{"compound": "gamma-triphosphorus pentanitride", "space_group": "Imm2", "method": "PBE", "volume [Å³/atom]": 9.7, "experiment": "volume = 9.25 Å³/atom (diffraction)"}
{"compound": "YScAlN3", "space_group": "Cm", "system": "+3% uniaxial strain along [010]", "method": "r2SCAN", "volume [Å³/atom]": 11.6}
{"compound": "Ti3C2 MXene", "space_group": "P63/mmc", "method": "r2SCAN", "volume [Å³/atom]": 12.3}
{"compound": "Cd2BiBr", "space_group": "R-3m", "system": "at 2 GPa", "method": "PET-MAD-S 1.6 (machine-learned potential)", "volume [Å³/atom]": 27.8}
{"compound": "Pb3SnTi2O9", "space_group": "P4/mmm", "method": "PBE+U", "volume [Å³/atom]": 13.1}
{"compound": "Cu5Zn2O7", "space_group": "C2/m", "method": "PBEsol", "volume [Å³/atom]": 9.3}
{"compound": "Ag2Ni3Sn2", "space_group": "Cm", "system": "-1.5% biaxial strain parallel to (010)", "method": "MACE-MPA-0 (machine-learned potential)", "volume [Å³/atom]": 17.0}
{"compound": "Sr2VMoO6", "space_group": "Fm-3m", "method": "SevenNet-l3i5 (machine-learned potential)", "remark": "not the ground state", "volume [Å³/atom]": 12.8}
{"compound": "WSSe", "space_group": "P-6m2", "system": "at 3 GPa", "method": "optB88-vdW", "volume [Å³/atom]": 18.8}
{"compound": "LaPd2In", "space_group": "P63/mmc", "system": "at 2 GPa", "method": "PET-OMat-S (machine-learned potential)", "volume [Å³/atom]": 21.9, "experiment": "LaPd2In (P63/mmc) at ambient pressure: volume = 21.84 Å³/atom (293 K, diffraction)"}
{"compound": "Hf4CoCu", "space_group": "C2/m", "system": "[010] axis strained uniaxially by -0.75%", "method": "MACE-MPA-0 (machine-learned potential)", "volume [Å³/atom]": 18.2}
{"compound": "rock-salt HfC", "space_group": "Fm-3m", "system": "+1.5% uniaxial strain along [001]", "method": "PBE+SOC", "volume [Å³/atom]": 12.7}
{"compound": "ordered Cd0.75Hg0.25Se", "space_group": "P-43m", "method": "LDA", "volume [Å³/atom]": 27.7}
{"compound": "Cs2ZrF4Br2", "space_group": "P4/mmm", "system": "[001] axis strained uniaxially by +1%", "method": "PET-MAD-S 1.6 (machine-learned potential)", "volume [Å³/atom]": 25.4}
{"compound": "NbReS4", "space_group": "P-6m2", "method": "rev-vdW-DF2", "volume [Å³/atom]": 18.4}
{"compound": "Pt4Ni2CuAgAl8", "space_group": "Imm2", "system": "+3% biaxial strain parallel to (001)", "method": "PBE", "volume [Å³/atom]": 14.4}
{"compound": "AgLi5AlSn", "space_group": "R3m", "method": "PET-OMAD-S (machine-learned potential)", "volume [Å³/atom]": 16.6}
{"compound": "Ni3Ag3Sn2", "space_group": "Pm", "system": "+2% biaxial strain parallel to (001)", "method": "PET-OMat-S (machine-learned potential)", "volume [Å³/atom]": 16.5}
{"compound": "MgO", "space_group": "Fm-3m", "method": "AM05", "volume [Å³/atom]": 9.4, "experiment": "volume = 9.31 Å³/atom (296 K, diffraction)"}
{"compound": "CsGaO2", "space_group": "Fd-3m", "system": "at 15 GPa", "method": "PET-MAD-S 1.6 (machine-learned potential)", "volume [Å³/atom]": 16.4}
{"compound": "V2NbCN2", "space_group": "Pm", "method": "MACE-MPA-0 (machine-learned potential)", "volume [Å³/atom]": 10.5}
{"compound": "Ta2Se5", "space_group": "Cmmm", "system": "at 2 GPa", "method": "SevenNet-l3i5 (machine-learned potential)", "volume [Å³/atom]": 26.9}
{"compound": "ordered W0.5Mo0.5Se2", "space_group": "Pmmn", "system": "[010] axis strained uniaxially by -1%", "method": "GFN1-xTB (tight binding)", "volume [Å³/atom]": 19.2}
{"compound": "Ruddlesden-Popper strontium orthotitanate", "system": "[100] axis strained uniaxially by -1%", "method": "LDA", "volume [Å³/atom]": 12.9, "experiment": "unstrained Sr2TiO4 (I4/mmm): volume = 13.58 Å³/atom (diffraction)"}